ordered Si₁.₅Ge₀.₅C (C222)
functional: DFT (PBEsol)
density of states N(E) averaged over approximately E_F ± 0.4 eV: 0.126 states/eV per atom

Ta3W3Cr2 (Immm)
functional: MACE-MPA-0 (machine-learned potential)
heat of formation: -0.03 eV atom⁻¹

AlPt₂Mg (P4/mmm)
functional: WC
density of states N(E) averaged over approximately E_F ± 0.2 eV: 0.294 states/eV per atom
mean Fermi velocity ⟨v_F⟩: 7.098 10⁵ m/s

Al₈C₂S₇O (Cm)
functional: HSE06 hybrid DFT
calculated band gap: 3.12 eV

CrSBr (Pmmn)
functional: DFT-LDA
magnetization M: 1.00 μB/atom
experiment: saturation moment per atom = 0.9167 μB (orthorhombic layered van der Waals, single crystal, in a saturating field, magnetization)

Zn₄AuHf (P6/mmm)
functional: MACE-MPA-0 (machine-learned potential)
remark: without LO-TO splitting
highest-frequency Γ mode without LO–TO splitting: 205 cm⁻¹

NbMoSeTe3 (P-6m2), -0.75% uniaxial strain along [1-100]
functional: rev-vdW-DF2
density of states N(E) averaged over approximately E_F ± 0.4 eV: 0.551 states/eV per atom
E_strained − E_unstrained: 0.490 meV per atom
uniaxial stress (tension positive): -0.704 GPa

pyrite-type TiO₂
functional: PET-OMAD-S (machine-learned potential)
mean atomic volume: 9.5 Å3/atom
experiment: TiO2 (P42/mnm): volume = 10.40 Å³/atom (diffraction)